[DFT (PBEsol)] HgS2Zn (P2, #3), -1.2% uniaxial strain along [001]: unit-cell parameter a = 6.846 Å, length of lattice vector b = 3.912 Å, length of lattice vector c = 8.847 Å, theoretical density = 6.940 g/cm3, ⟨dNN⟩ = 2.376 Å, shortest center-to-vertex distance in the S coordination polyhedron = 2.291 Å
[DFT (PBE)] GaAlSb2 (P-4m2), -1% biaxial strain in the (001) plane: V/N = 29.8 A^3/atom
[HSE06@PBE] Hf3N4O6Zr3 (Cm, #8), +1% uniaxial strain along [010]: computed Eg = 4.32 eV
[DFT (PBEsol)] Al2Nb (I4/mmm, #139): D(E) averaged from about 0.2 eV below to about 0.2 eV above EF = 0.731 states/eV per atom, Fermi velocity averaged over the Fermi surface = 4.417 10⁵ m/s
[AM05] InO2Pb (P4/mmm, #123): computed Eg = 0.00 eV
[rVV10] MoS3 (P21/m, #11): theoretical density = 3.284 g/cm3, ⟨dNN⟩ = 2.214 Å, unit-cell parameter a = 6.130 Å, length of lattice vector b = 4.469 Å, length of lattice vector c = 7.402 Å, angle β between the conventional lattice vectors a and c = 106.7 °
[PET-MAD-S 1.6 (machine-learned potential)] zinc-blende InP (F-43m, #216): V/N = 25.7 A^3/atom; vs experiment: volume = 25.41 Å³/atom (diffraction)
[DFT (r2SCAN)] C2MoTa (R-3m, #166), +1.2% biaxial strain in the (10-10) plane: electronic DOS g(EF) = 0.423 states/eV per atom, Fermi velocity averaged over the Fermi surface = 6.334 10⁵ m/s
[MACE-MPA-0 (machine-learned potential)] MoSiSn (P3212, #153): lowest optical-branch frequency at the BZ center (negative for an imaginary mode) = 73.75 cm⁻¹
[DFT (LDA)] C2NbSb, nanosheet, +2.4% uniaxial strain in its plane, at right angles to a shortest lattice vector, other dimensions held: me* = 0.29 m₀
[DFT (LDA)] O3SnZn (R32, #155), at 15 GPa: computed smallest valence-to-conduction band gap at the same k-point = 1.605 eV; vs experiment: O3SnZn (R-3) at ambient pressure: band gap = 3.7 eV (powder, optical absorption)
[PET-OMat-S (machine-learned potential)] niningerite (MgS), +1.5% biaxial strain in the (111) plane: V/N = 18.2 A^3/atom; vs experiment: unstrained MgS (Fm-3m): volume = 17.61 Å³/atom (diffraction)
[PET-MAD-S 1.6 (machine-learned potential)] Hf3N6NbTi2 (Amm2, #38), +4.5% uniaxial strain along [100]: V/N = 11.3 A^3/atom
[DFT (LDA)] Al2Ti (Fm-3m, #225): lowest optical-branch frequency at the BZ center (negative for an imaginary mode) = 242.7 cm⁻¹
[DFT (PBEsol)] Al4NbTi3 (P4/mmm, #123): theoretical density = 4.500 g/cm3, ⟨dNN⟩ = 2.793 Å, unit-cell parameter a = 3.950 Å, length of lattice vector c = 8.147 Å, ⟨dNN⟩ (Al site, 12-fold coordination) = 2.822 Å
[DFT (PBEsol)] beta-quartz O2Si, +3% biaxial strain in the (0001) plane: computed Eg = 5.42 eV; vs experiment: unstrained O2Si (quartz, P3121): band gap = 9.0 eV (approximate)
[DFT (LDA)] hexagonal Mg2Ni (P6222), -2% uniaxial strain along [0001]: V/N = 15.8 A^3/atom; vs experiment: unstrained Mg2Ni (P6222): volume = 17.17 Å³/atom (diffraction)
[PET-MAD-S 1.6 (machine-learned potential)] As2GaIn (P3m1, #156) (remark: without LO-TO splitting): highest phonon wavenumber at q = 0 (without LO–TO splitting) = 242 cm⁻¹
[DFT (LDA)] CaCu5-type Cu5Y (P6/mmm, #191): V/N = 13.8 A^3/atom; vs experiment: volume = 14.76 Å³/atom (diffraction)
[r2SCAN+rVV10] Al2HfO6Sn (P4/mmm, #123): V/N = 10.0 A^3/atom
[HSE06@PBE] HgOSrTe (Cmcm, #63): computed Eg = 0.73 eV
[DFT (LDA)] InMn6Sb (P-6m2, #187), spins ferromagnetic (remark: doubtful: it includes the strain energy of another functional's geometry): heat of formation = 0.30 eV/atom
[DFT (PBEsol)] O8Si2SnZr (Pm, #6): computed Eg = 1.98 eV
[PET-OMAD-S (machine-learned potential)] SrTiB4C4 (P4/m): lowest optical-branch frequency at the BZ center (negative for an imaginary mode) = 95.41 cm⁻¹